Crystal  Space group  System  Theory  Remark  Result  measured
cubic SnAgNi2  No. 216  -  MACE-MPA-0 (machine-learned potential)  -  average volume per atom 15.1 Å³/atom  -
monoclinic Ni9Ca4O17  No. 5  -  PBE+U  -  enthalpy of formation -1.60 eV/atom  -
orthorhombic Ga2Sc2YN5  No. 44  -1.6% strain applied along the [001] axis  r2SCAN  -  theoretical smallest direct gap 1.513 eV  -
β-SnF2  P212121  -  HSE06@PBE  -  theoretical E_gap 4.05 eV  -
C15 Al2Ca  No. 227  at 0.5 gigapascals  PBEsol  -  average volume per atom 20.8 Å³/atom  Al2Ca (Fd-3m) at ambient pressure: volume = 21.49 Å³/atom (diffraction)
hexagonal GaInLu2O6  No. 187  -  HSE06@PBE  -  theoretical E_gap 3.75 eV  -
monoclinic PtTaS2Se2  No. 12  -  MS2  -  near-Fermi-level density of states (DOS, window half-width ≈ 0.2 eV) 0.582 states/eV per atom  -
trigonal LiRbS2  No. 156  -  PBE  -  theoretical E_gap 1.45 eV  -
monoclinic AlGa3P3As  No. 8  -  PBE  -  average volume per atom 21.8 Å³/atom  -
tetragonal Ge2SeTe  No. 123  at 1 gigapascals  r2SCAN  -  volume change -1.666 %  -
tetragonal Sn2Si3Ge5  No. 119  -2.4% equibiaxial strain in (001)  GFN1-xTB (tight binding)  -  average volume per atom 24.3 Å³/atom  -
trigonal Pb3Sn2Si3  No. 156  -  LAK  -  enthalpy of formation 0.42 eV/atom  -
monoclinic AlInScN3  No. 8  ordered Cm structure with 57% unlike-atom pairs  LDA  -  energy relative to the ordered Cc structure 6.010 meV atom⁻¹  -
α-Sc  -  -  PBEsol  -  density ρ 3.156 g cm⁻³; average nearest-neighbor distance 3.169 Å; lattice parameter a 3.278 Å; c 5.084 Å; avg. NN distance at the Sc site (12 neighbors) 3.223 Å  density = 2.989 g/cm³ (hexagonal close packed, 298 K), a = 3.31 Å (hexagonal)
hexagonal VN  No. 194  -1% equibiaxial strain in (0001)  GFN1-xTB (tight binding)  -  average volume per atom 7.9 Å³/atom  unstrained VN (Fm-3m): volume = 8.77 Å³/atom (diffraction)
InTe  -  freestanding sheet  PBE  -  electron affinity (EA) 4.03 eV  -
Ba2ZrSnO6  Fm-3m  -  PBEsol  -  enthalpy of formation -2.85 eV/atom  -
orthorhombic LiH2AlCO5  No. 74  -  PBE+D3(BJ)  -  enthalpy of formation -1.86 eV/atom  -
monoclinic VTiNb2Se8  No. 12  +1.5% equibiaxial strain in (001)  LDA  -  near-Fermi-level density of states (DOS, window half-width ≈ 0.4 eV) 0.660 states/eV per atom; spin polarisation near the Fermi level 19.10 %; largest local magnetic moment (spin contribution) 1.072 Bohr magnetons  -
rhombohedral InSc2Y2N5  No. 160  -  LDA  -  theoretical smallest direct gap 1.115 eV  -
hexagonal ZnSe  -  +2.4% equibiaxial strain in (10-10)  Stillinger-Weber (force field)  without LO-TO splitting  highest Γ-point phonon frequency 330 cm-1  unstrained ZnSe (zincblende, F-43m): highest zone-centre phonon = 207 cm⁻¹ (Raman scattering)
NiRu  P4/mmm  -  PET-OMat-S (machine-learned potential)  -  Voigt–Reuss–Hill shear modulus 108.0 GPa; modulus of elasticity (Hill average) 282.4 GPa; elastic tensor component C11 356.2 GPa; elastic tensor component C12 186.3 GPa; elastic tensor component C13 199.8 GPa; elastic tensor component C33 317.7 GPa  -
rutile SnO2  No. 136  +1.5% [100]/[001] shear strain  rigid-ion Morse (force field)  without LO-TO splitting  highest Γ-point phonon frequency 858 cm-1  unstrained SnO2 (P42/mnm): highest zone-centre phonon = 781 cm⁻¹ (Raman)
trigonal MoWN2  No. 164  -  PW91  doubtful: it includes the strain energy of another functional's geometry  enthalpy of formation -0.34 eV/atom  -
hexagonal TaN  No. 186  -  PET-MAD-S 1.6 (machine-learned potential)  -  minimum optical phonon frequency ω_min at the Γ point (imaginary modes negative) 112.0 cm-1  -
PbAs  P-6m2  -  PBEsol  -  average volume per atom 24.3 Å³/atom  -
Al  -  -  PBE  -  elastic tensor component C44 34.32 GPa  C44 = 28 GPa (single crystal, 300 K)
InBAl2P4  Pm  -  LDA  without LO-TO splitting  highest Γ-point phonon frequency 645 cm-1  -
monoclinic Hf2CN  No. 12  P-3m1 ordered phase  r2SCAN  -  near-Fermi-level density of states (DOS, window half-width ≈ 0.4 eV) 0.270 states/eV per atom  -
L10 NiFe  P4/mmm  at 9 GPa  WC  -  near-Fermi-level density of states (DOS, window half-width ≈ 0.2 eV) 0.648 states/eV per atom; mean magnitude of the group velocity on the Fermi surface 4.443 10⁵ m/s; spin polarisation near the Fermi level -12.45 %; largest local magnetic moment (spin contribution) 2.420 Bohr magnetons  Fe0.5Ni0.5 (alloy, Fm-3m) at ambient pressure: ordered moment = 2.54 μB (single crystal, for Fe, 300 K, disordered, neutron scattering)
tetragonal CrN  No. 139  -1% equibiaxial strain in (001)  PBEsol  doubtful  near-Fermi-level density of states (DOS, window half-width ≈ 0.4 eV) 0.657 states/eV per atom  -
hexagonal Al5Mo  No. 182  -  r2SCAN  -  lattice parameter a 4.867 Å; c 8.830 Å; density ρ 4.232 g cm⁻³; average nearest-neighbor distance 2.737 Å  a = 4.912, c = 8.86 Å (diffraction); Al5Mo (phase not stated): density = 3.981 g/cm³ (X-ray)